Computed values

Fe2P [P-62m] | PBE+D3 | unit cell dimension a 5.740 Å | length of lattice vector c 3.396 Å [measured: a = 5.864, c = 3.46 Å (C22 type, X-ray diffraction)]
fcc Ca [Fm-3m] | revPBE+D3 | net magnetization 0.00 μB per atom
Tb4GaSbS9 [Aea2] | r2SCAN0 | formation energy -1.89 eV/atom
LuFe2O4 [R-3m] | r2SCAN0 | calculated energy gap 2.17 eV [measured: band gap = 0.5 eV (optical spectroscopy)]
CePt2 [Fd-3m] | MS2 | formation energy -1.05 eV/atom
ilmenite (ferrous titanate), DFT+U geometry obtained with the r2SCAN functional | G0W0 from HSE06 | calculated energy gap 2.49 eV
CsCl-type ammonium chloride [P-43m, cubic] | rVV10 | elastic modulus C33 49.4 GPa | elastic modulus C44 14.8 GPa | elastic modulus C66 14.8 GPa
zirconium trisulfide [P2_1/m, monoclinic] | HSE | highest vibrational frequency at Γ including longitudinal-transverse optical splitting 559 cm⁻¹